Calculated properties

Calculations on Hf3MoN2 (space group No. 5) with PET-OMAD-S (machine-learned potential) yield a V/N of 14 Å^3/atom.
With AM05, we obtain for Ta2O5 (space group No. 65) a V/N of 14 Å^3/atom. Measurements on Ta2O5 (Pmmm) find a volume of 12.73 Å³/atom (diffraction).
With PET-OMAD-S (machine-learned potential), we obtain for Al4PAs3 (space group No. 25) a V/N of 22 Å^3/atom.
With GGA-PBE, we obtain for TiO2 (space group No. 152) a V/N of 20 Å^3/atom. As measured, TiO2 (P42/mnm) has a volume of 10.39 Å³/atom (diffraction).
With PET-OMat-S (machine-learned potential), we obtain for InVO3 (space group No. 148) a V/N of 25 Å^3/atom.
Calculations on Na4SiGeS6 (space group No. 8) with SevenNet-l3i5 (machine-learned potential) yield a V/N of 25 Å^3/atom.
With GGA-PBEsol, we obtain for MgO (space group Fm-3m) a V/N of 9 Å^3/atom. As measured, it has a volume of 9.35 Å³/atom (300 K, diffraction).
With GGA-PBEsol, we obtain for zincblende GaSb a V/N of 29 Å^3/atom.